DFT results

Ba₄RhAg₃ in R-3m, no. 166 by DFT (PBEsol) => K_0 33 GPa
ZrPdSi in Pnma, +1.5% biaxial strain in the (001) plane by r2SCAN meta-GGA => lattice parameter along the a axis 6.734 Å, b-axis lattice constant 3.958 Å, lattice constant c 7.535 Å, crystal density 7.464 g/cm3, average nearest-neighbor distance 2.595 Å, minimum first-shell distance around Zr 2.792 Å; vs observed: ZrPdSi (Pnma): a = 6.59, b = 3.89, c = 7.57 Å (quoted from experiment, on the paper's own axes)
lithium tetraselenophosphate (Li₃PSe₄) in Pmn2₁, no. 31 by DFT-LDA (remark: doubtful: it includes the strain energy of another functional's geometry) => ΔE_f -0.75 eV per atom
ordered In₀.₅Al₀.₅P in P3m1, no. 156, on the lattice of InAlAs2 by SCAN => electron effective mass m* 0.12 m_0
AgBiSb₂Te₄ in Fmmm, no. 69 by r2SCAN meta-GGA => density of states N(E) averaged over approximately E_F ± 0.4 eV 0.439 states/eV per atom
SnGeSe₃ in P-31m, no. 162 by r2SCAN+rVV10 => ΔE_f -0.34 eV per atom
Hf2CN4 in P-3m1, +3% biaxial strain in the (0001) plane by DFT-LDA => atomic volume 12.3 Å3/atom
ordered Mg₀.₂Hg₀.₄Zn₀.₄Se in R3m, no. 160 by r2SCAN+rVV10 => electron effective mass m* 0.06 m_0
Fe2CoPt2Ni3 in Pmmm by SevenNet-0 (machine-learned potential) => atomic volume 12.5 Å3/atom
Ti7CoCu8 in Pmm2, +3% uniaxial strain along [001], other dimensions held by r2SCAN meta-GGA => average nearest-neighbor distance 2.545 Å, minimum first-shell distance around Co 2.442 Å, d_max from Co to its first coordination shell 3.151 Å
Ti₃Ir₂PdZnIn₂ in Amm2, no. 38 by r2SCAN meta-GGA => atomic volume 16.5 Å3/atom
ordered Sr₀.₅Ca₀.₅CuAs in P-3m1, no. 164 by PET-OMAD-S (machine-learned potential) (remark: without LO-TO splitting) => highest Γ-point phonon frequency 226 1/cm